Simulation summary

Heusler ScAu2Al by PET-OMAD-S (machine-learned potential) -> polycrystalline P-wave velocity 3.687 km/s, speed of sound (shear waves, polycrystal) 1.515 km/s, θD from the mean sound velocity 197.8 K
ceria (CeO2) (Fm-3m), -0.75% biaxial strain in the (001) plane by r2SCAN -> E(ε) − E(0) 2.301 meV/atom, mean biaxial stress (tension positive) -3.122 GPa
Ca3Tl2Cd (No. 164) by r2SCAN -> electronic density of states near the Fermi level (within about 0.4 eV) 0.489 states/eV per atom
SrHgO2 (R-3m), +1.5% biaxial strain in the (0001) plane by PBE -> calculated smallest direct gap 2.977 eV
VFeBi (No. 216) by PET-OMat-S (machine-learned potential) -> atomic volume 17 Å³ per atom
NaTl-type LiCd (No. 227) by r2SCAN -> electrical resistivity at 300 K 8 μΩ·cm
SnSi3 (No. 156) by r2SCAN -> cell parameter a 4.025 Å, c lattice constant 6.687 Å, ρ_calc 3.592 g/cc, average nearest-neighbor distance ⟨dNN⟩ 2.421 Å, shortest Si–neighbor distance in the first coordination shell 2.362 Å, largest Si–ligand distance in the first coordination shell 2.606 Å
Li3Sb (Fm-3m) by PBEsol -> min. optical phonon freq. at Γ (imag. as negative) 179.0 cm^-1
ScAl3N4 (Cm) by PET-OMAD-S (machine-learned potential) -> θD from the mean sound velocity 715.6 K
WSi2C3 (P3m1) by PBE -> electronic density of states near the Fermi level (within about 0.2 eV) 0.258 states/eV per atom
tungsten, -2% biaxial strain in the (001) plane by r2SCAN -> atomic volume 16 Å³ per atom [measured: unstrained W (Im-3m): volume = 15.85 Å³/atom (diffraction)]
TaNi2 (I4/mmm), -1% uniaxial strain along [110] by r2SCAN -> electronic density of states near the Fermi level (within about 0.2 eV) 0.392 states/eV per atom, average Fermi velocity 4.528 10⁵ m/s, ħω_p (directional average) 4.330 eV, ρ0λ averaged over transport directions 13.16 10⁻¹⁶ Ω m²
magnesium germanium nitride (No. 166) by HSE06@PBE -> calculated smallest direct gap 4.106 eV [measured: MgGeN2 (Pna21): band gap = 4.28 eV (film, optical transmittance)]
aluminum nitride, +1% biaxial strain in the (0001) plane by PBEsol -> cell parameter a 3.146 Å, c lattice constant 4.958 Å, ρ_calc 3.203 g/cc, average nearest-neighbor distance ⟨dNN⟩ 1.904 Å, shortest Al–neighbor distance in the first coordination shell 1.904 Å, largest Al–ligand distance in the first coordination shell 1.908 Å [measured: unstrained AlN (P63mc): a = 3.11, c = 4.982 Å (fully relaxed), density = 3.24 g/cm³]
α-titanium (No. 194), -1.6% biaxial strain in the (0001) plane by AM05 -> electronic density of states near the Fermi level (within about 0.2 eV) 1.071 states/eV per atom, average Fermi velocity 2.719 10⁵ m/s, ħω_p (directional average) 3.855 eV, in-plane Drude plasma frequency 3.740 eV, ωp ∥ c 4.076 eV, ρ0λ averaged over transport directions 11.57 10⁻¹⁶ Ω m² [measured: unstrained Ti (P63/mmc): plasma energy = 2.52 eV (Drude fit by eye to infrared optical constants)]
NiRu2Al3 (No. 164) by PET-OMAD-S (machine-learned potential) -> Hill shear modulus 110.5 GPa, VRH Young's modulus 278.1 GPa, highest Γ-point phonon frequency of the simulation cell 354.2 cm^-1, RuAl–NiAl mixing energy (Pm-3m endmembers as reference) -63.08 meV/atom, νH 0.259, polycrystalline P-wave velocity 6.728 km/s